Calculated properties

With HISS, we obtain for a 2D slab of BSe (double layer, interlayer rotation 180°, Se–Se eclipsed across the interface) a valence band maximum below the vacuum level of 6.42 eV. Calculations on CrMoAs4 (P-6m2) (1 + 1 superlattice) with r2SCAN yield a calculated band gap of 0.00 eV. Calculations on ZrSnGe2O8 (Cmmm) (1 + 1 superlattice) with MACE-MPA-0 (machine-learned potential) yield an isotropic shear modulus μ (Hill approximation) of 101.2 GPa, an aggregate Young's modulus Y (VRH) of 258.5 GPa, a Poisson's ratio (Hill) of 0.277, an aggregate compressional wave velocity VP of 7.448 km/s, a transverse wave speed cT in a polycrystalline solid of 4.135 km/s and a θD from the mean sound velocity of 611.1 K. With r2SCAN, we obtain for LaZr2Pd2 (I4/mmm) a cell volume per atom of 23.6 Å^3/atom. With r2SCAN, we obtain for CuO (P42/mmc) a cell volume per atom of 10.7 Å^3/atom. In experiments on CuO (C2/c), the volume is 10.13 Å³/atom (diffraction). Calculations on La2Ir2Zn (Immm) with SevenNet-0 (machine-learned potential) yield a cell volume per atom of 22.6 Å^3/atom. Calculations on MoNi3 (P63/mmc) with HSE06 yield a calculated band gap of 0.00 eV. With r²SCAN+rVV10, we obtain for Hf3Zr3FeSe2 (P31m) (2 + 2 superlattice) an electronic density of states near the Fermi level (within about 0.4 eV) of 0.625 states/eV per atom.